Simulation summary

When SiS₂ (space group No. 5) is calculated with DFT (r2SCAN), the total magnetic moment per atom is 0.00 Bohr magnetons per atom.
We ran DFT (r2SCAN) on strontium copper tin selenide (SrCu₂SnSe₄) (space group No. 40) and found that its total magnetic moment per atom is 0.00 Bohr magnetons per atom.
When yttrium tungsten silicide (YWSi) (space group No. 129) is calculated with DFT (r2SCAN) (remark: the magnetic order is undecided), the total magnetic moment per atom is 0.12 Bohr magnetons per atom.
When the Rb-Ba-Pt compound RbBa₂Pt₈ (space group No. 160) is calculated with DFT (r2SCAN), the total magnetic moment per atom is 0.00 Bohr magnetons per atom.
When the W-Rh-Ga compound W₇Rh₂Ga (space group No. 123) is calculated with DFT (r2SCAN), the total magnetic moment per atom is 0.00 Bohr magnetons per atom.
We ran DFT (r2SCAN) on titanium vanadium carbide (Ti₂V₄C₅) (space group No. 151) and found that its total magnetic moment per atom is 0.00 Bohr magnetons per atom.
When Cu₃BiLi₄Sb₆S₁₄ (space group No. 143) is calculated with DFT (r2SCAN), the total magnetic moment per atom is 0.00 Bohr magnetons per atom.
We ran r2SCAN+rVV10 on lithium silver vanadium sulfide (LiAg₂VS₄) (space group No. 82) and found that its total magnetic moment per atom is 0.00 Bohr magnetons per atom.
We ran r2SCAN+rVV10 on MoTe₅O₁₈ (space group No. 4) and found that its total magnetic moment per atom is 0.00 Bohr magnetons per atom.
When lanthanum palladium silicide (La₂Pd₆Si) (space group No. 71) is calculated with DFT (r2SCAN), the total magnetic moment per atom is 0.00 Bohr magnetons per atom.
We ran r2SCAN+rVV10 on Sn₄GaMg₂Cu₉Te₁₆ (space group No. 3) and found that its total magnetic moment per atom is 0.00 Bohr magnetons per atom.
We ran HSEsol on Zn16Ge15BiSb31Po (space group P1) and found that its total magnetic moment per atom is 0.00 Bohr magnetons per atom.
When ZnLa₂BaTeSe₄ (space group No. 140) is calculated with r2SCAN+rVV10, the total magnetic moment per atom is 0.00 Bohr magnetons per atom.
We ran r2SCAN+rVV10 on olivine-type Mg₂SiSe₄ and found that its total magnetic moment per atom is 0.00 Bohr magnetons per atom.
We ran DFT (r2SCAN) on PbNa₂Cs₂Si₁₁As₁₀P₂ (space group No. 6) and found that its total magnetic moment per atom is 0.00 Bohr magnetons per atom.
When samarium manganese silicide (SmMnSi₂) (space group No. 63) is calculated with DFT (r2SCAN) (remark: 4f moments left out), the total magnetic moment per atom is 0.00 Bohr magnetons per atom. When it is measured, the saturation moment per atom is 0.475 μB (powder, 4.2 K, magnetisation extrapolated to infinite field).
We ran DFT (r2SCAN) on TmCu3I3Cl3 (space group C2/m) (remark: 4f moments left out) and found that its total magnetic moment per atom is 0.00 Bohr magnetons per atom.
We ran DFT (r2SCAN) on Mg4HfSn4GeF30 (space group P1) and found that its total magnetic moment per atom is 0.00 Bohr magnetons per atom.
We ran r2SCAN+rVV10 on rock-salt BaO and found that its total magnetic moment per atom is 0.00 Bohr magnetons per atom.
We ran r2SCAN+rVV10 on cesium barium silicide (CsBa₄Si₅) (space group No. 63) and found that its total magnetic moment per atom is 0.00 Bohr magnetons per atom.
We ran r2SCAN+U on Al₂CuSiO₆ (space group No. 1) (remark: the magnetic order is undecided) and found that its total magnetic moment per atom is 0.10 Bohr magnetons per atom.
We ran DFT (r2SCAN) on tantalum vanadium gold carbide (Ta₂VAu₂C₂) (space group No. 166) and found that its total magnetic moment per atom is 0.00 Bohr magnetons per atom.
When Sr₁₁Ge₄N₆ (space group No. 125) is calculated with DFT (r2SCAN), the total magnetic moment per atom is 0.00 Bohr magnetons per atom.
When magnesium bismuth telluride (Mg₅Bi₂Te₂) (space group No. 164) is calculated with r2SCAN+rVV10, the total magnetic moment per atom is 0.00 Bohr magnetons per atom.